compound & symmetry & system & functional & remark & highest optical phonon frequency at Γ [1/cm] & observed \\
\hline
Cr2Mn & Cmcm & +0.8% biaxial strain in the (010) plane & PBEsol & without LO-TO splitting & 332 & - \\
Co$_{2}$PtPdSi$_{2}$ & No. 99 & - & PBEsol & without LO-TO splitting & 436 & - \\
rock-salt gallium nitride & - & biaxial ε$_{∥}$ = +1.5%, (110) plane & PBEsol & without LO-TO splitting & 231 & unstrained GaN (F-43m): highest zone-centre phonon = 552 cm⁻¹ \\
Co$_{2}$FeAl & No. 225 & biaxial ε$_{∥}$ = -2%, (001) plane & HSE06 & without LO-TO splitting & 365 & - \\
In$_{3}$AlSbP$_{3}$ & No. 25 & in the In$_{3}$AlAsP$_{3}$ lattice & MACE-MPA-0 (machine-learned potential) & without LO-TO splitting & 418 & - \\
B20 nickel monosilicide & - & uniaxially strained by +1.2% along [001] & HSE06 & without LO-TO splitting & 386 & NiSi (Pnma): highest zone-centre phonon = 398 cm⁻¹ (film, Raman scattering at room temperature) \\
RbCl3 & R-3m & - & MACE-MPA-0+D3(BJ) (machine-learned potential) & without LO-TO splitting & 270 & - \\
CaLaZn$_{3}$In & No. 156 & in the BaLaZn$_{3}$In lattice & r2SCAN & without LO-TO splitting & 156 & - \\
MgLuNO & Pmc21 & on the lattice of MgLaNO & r2SCAN & without LO-TO splitting & 501 & - \\
La2AsSe & P4/mmm & - & PBEsol & without LO-TO splitting & 181 & - \\
InGaPAs & No. 160 & - & r2SCAN & without LO-TO splitting & 358 & - \\
aluminum nitride & No. 136 & pressure: 6 GPa & PBEsol & without LO-TO splitting & 830 & AlN (F-43m): highest zone-centre phonon = 646 cm⁻¹ (film, infrared spectroscopic ellipsometry) \\
Sr$_{4}$Au$_{2}$AsP & No. 10 & - & PBEsol & without LO-TO splitting & 222 & - \\
BaCuSn & No. 194 & - & PBEsol & without LO-TO splitting & 184 & - \\
NbRh2Al3 & P4/mmm & +2% biaxial strain in the (001) plane & LDA & without LO-TO splitting & 392 & - \\
LuAlTa2O8 & Cmmm & - & MACE-MPA-0 (machine-learned potential) & without LO-TO splitting & 788 & - \\
TeAsI & P3m1 & - & LDA & without LO-TO splitting & 222 & - \\
GaSb$_{4}$P$_{2}$As$_{3}$ & No. 119 & - & LDA & without LO-TO splitting & 341 & - \\
Li$_{3}$AsSe$_{4}$ & No. 215 & - & SevenNet-0 (machine-learned potential) & without LO-TO splitting & 290 & - \\
TaIrSi$_{2}$ & No. 26 & - & PBEsol & without LO-TO splitting & 488 & - \\
Be$_{2}$ZnHgS$_{4}$ & No. 111 & biaxial ε$_{∥}$ = -1%, (001) plane & PET-OMAD-S (machine-learned potential) & without LO-TO splitting & 552 & - \\
Ti$_{2}$TaAl$_{5}$ & No. 47 & - & HSE12s & without LO-TO splitting & 361 & - \\
L12 NbRh$_{3}$ & - & biaxial ε$_{∥}$ = -1.5%, (110) plane & HSE12 & without LO-TO splitting & 263 & - \\
MgCd$_{2}$WO$_{6}$ & No. 146 & shear strain of +1.5% between the [0001] and [11$\bar{2}$0] directions & PBEsol & without LO-TO splitting & 798 & - \\